First-principles data

Compound	Symmetry	observed	Method	Cell volume per atom [Å³/atom]
Pb₃O₄	P2₁/c	Pb3O4 (Pbam): volume = 18.19 Å³/atom (180 K, diffraction)	r²SCAN+rVV10	18.3
GdCoB₂	Cc	-	PET-OMat-S (machine-learned potential)	13.8
Ir₂Ni₃	R3̄m	-	r²SCAN	12.4
V₂SiN₂S₂	P6̄m2	-	PET-MAD-S 1.6 (machine-learned potential)	11.5
L12 NbRh₃	-	volume = 14.34 Å³/atom (diffraction)	r²SCAN	14.5
La₂TiZnBi₂O₂	P4̄m2	-	SevenNet-l3i5 (machine-learned potential)	22.5
ZrFe₄Si₂	P4₂/mnm	-	PET-OMat-S (machine-learned potential)	12.6
ordered Be₂Hf₀.₂₅Zr₀.₇₅	Fmmm	-	r²SCAN	13.5